cubic Co$_3$Al$_2$Si$_3$O$_{12}$ (Ia$\bar{3}$d, cubic); HSE06+D3 (remark: D3 may have made this false; near a switch in D3); modulus of elasticity in shear (isotropic) 98.3 GPa; orientation-averaged Young's modulus 252 GPa; Poisson coefficient ν in the isotropic approximation 0.282; elastic modulus C$_{11}$ 328 GPa; elastic modulus C$_{12}$ 126 GPa; elastic modulus C$_{13}$ 126 GPa
marcasite-type RuAs$_2$ (Pnnm, orthorhombic); vdW-DF2; lattice parameter a 5.631 Å; lattice parameter b 6.449 Å; lattice parameter c 3.152 Å [observed: a = 5.41, b = 6.17 Å (on the paper's own axes)]
orthorhombic TbMnO$_3$; r2SCAN+rVV10 (remark: the highest polar mode's); zone-center TO phonon frequency 596 cm-1
tetragonal Ca$_2$MgSi$_2$O$_7$ (P$\bar{4}$2$_1$m, tetragonal); revPBE+D3 (remark: of the electrons alone, at long wavelengths); refractive index (RI) 1.70; birefringence Δn 0.0119 [observed: refractive index = 1.633 (akermanite, single crystal, at 589 nm, single listed index), size of the birefringence = 0.008 (åkermanite, at 589 nm, approximate value)]
pyrite FeS2 (Pa-3); LDA; modulus of elasticity in shear (isotropic) 162 GPa; orientation-averaged Young's modulus 381 GPa; Poisson coefficient ν in the isotropic approximation 0.177; elastic modulus C$_{11}$ 487 GPa; elastic modulus C$_{12}$ 51.5 GPa; elastic modulus C$_{13}$ 51.5 GPa [observed: shear modulus = 125.7 GPa (pyrite, 298 K, isotropic average), Young's modulus = 286.8 GPa (pyrite, 298 K, average value), Poisson's ratio = 0.16 (pyrite, isotropic mean value for mineral), C11 = 362 GPa (pyrite, single crystal), C12 = 31 GPa (pyrite, single crystal, 298 K)]
Nb3Se5Cl7 (P21/m); BLYP (remark: it relaxed far from the starting structure); lattice parameter a 13.891 Å; lattice parameter b 12.926 Å; lattice parameter c 12.566 Å; unit cell parameter beta 83.21 °
hexagonal Re$_2$C (P6$_3$/mmc, hexagonal); RPBE; ΔH$_f$ -0.02 eV per atom
NaCl-type YbTe; B3LYP; lattice parameter a 6.497 Å [observed: a = 6.34 Å (NaCl type)]
tetragonal ZrSiS (P4/nmm, tetragonal); rev-vdW-DF2; modulus of elasticity in shear (isotropic) 93.9 GPa; orientation-averaged Young's modulus 228 GPa; Poisson coefficient ν in the isotropic approximation 0.216; elastic modulus C$_{11}$ 261 GPa; elastic modulus C$_{12}$ 75.0 GPa; elastic modulus C$_{13}$ 78.7 GPa
monoclinic NiP$_2$; PBE; atomic volume 14.9 Å³ per atom [observed: volume = 14.50 Å³/atom (diffraction)]
rhombohedral SnP$_2$S$_6$ (R3, rhombohedral); vdW-DF2; ΔH$_f$ -0.26 eV per atom
orthorhombic FeOCl (Pmmn, orthorhombic); revPBE (remark: it relaxed far from the starting structure); atomic volume 21.8 Å³ per atom [observed: volume = 16.47 Å³/atom (diffraction)]
O'3-NaNiO$_2$ (C2/m, monoclinic); PBEsol; calculated E$_g$ (direct) 0.36 eV
antifluorite Mg$_2$Sn (Fm$\bar{3}$m, cubic); RPBE; ΔH$_f$ -0.17 eV per atom [observed: formation enthalpy = -76.57 kJ/mol, or -0.2645 eV/atom (antifluorite, 300 K)]
Li2GeO3 (Cmc21); rVV10; calculated energy gap 3.32 eV [observed: optical gap = 6.0 eV]
ZnTe (F-43m); HSE06+D3; calculated E$_g$ (direct) 2.42 eV [observed: band gap = 2.26 eV (bulk)]
pyrite-type PtSb$_2$; LDA; K$_0$ 128 GPa
rhombohedral Na$_3$Sn$_2$ClF$_6$ (R$\bar{3}$c, rhombohedral); PBE0; calculated energy gap 5.06 eV [observed: optical gap = 3.88 eV (UV-vis-NIR diffuse reflectance edge)]
AlB2-type TaB2 (P6/mmm), on the r2SCAN structure; RPA; ΔH$_f$ -0.66 eV per atom [observed: formation enthalpy = -209.2 kJ/mol (hexagonal, 298 K)]
tetragonal Na$_3$MoO$_4$Cl (P4/nmm, tetragonal); LAK; atomic volume 16.0 Å³ per atom [observed: volume = 16.66 Å³/atom (296 K, diffraction)]
Ru2Si3 (Pbcn); PBE; ΔH$_f$ -0.62 eV per atom
calomel (HgCl); r2SCAN, corrected for spin-orbit coupling; ΔH$_f$ -0.70 eV per atom [observed: formation enthalpy = -265.22 kJ/mol for Hg2Cl2 (298 K)]
cubic ZrB$_{12}$ (Fm$\bar{3}$m, cubic); BEEF-vdW; K$_0$ 233 GPa [observed: bulk modulus = 234 GPa (from elastic constants measured at low temperature)]
cubic Co$_2$VGa (Fm$\bar{3}$m, cubic); PBE; atomic volume 12.0 Å³ per atom [observed: volume = 12.08 Å³/atom (diffraction)]
cubic Tl$_2$O$_3$; PBEsol; calculated energy gap 0.00 eV [observed: band gap = 1.6 eV (avicennite)]
CoTa2O6 (P42/mnm); RPBE; electronic contribution to the dielectric constant 6.40
monoclinic Eu$_2$O$_2$(SO$_4$) (C2/c, monoclinic); rev-vdW-DF2; atomic volume 12.5 Å³ per atom [observed: volume = 12.36 Å³/atom (diffraction)]
orthorhombic ErBiW$_2$O$_9$ (Pnma, orthorhombic); revPBE; lattice parameter a 32.576 Å; lattice parameter b 5.731 Å; lattice parameter c 4.008 Å [observed: a = 32.112, b = 5.64, c = 3.958 Å (293 K, diffraction, on the paper's own axes)]
rock-salt YN (Fm-3m); HSEsol; atomic volume 14.3 Å³ per atom [observed: volume = 14.65 Å³/atom (diffraction)]
2H-MoSe2 (P63/mmc); r2SCAN0; static relative permittivity 11.6 [observed: static permittivity = 17.8 (2H, in the basal plane, infrared reflectivity)]
cubic EuF$_2$; PBE+D3; atomic volume 16.6 Å³ per atom [observed: volume = 16.23 Å³/atom (diffraction)]
monoclinic K$_6$Yb$_3$P$_5$S$_{20}$ (C2/c, monoclinic); PBEsol; spin moment per Yb atom 0.60 Bohr magnetons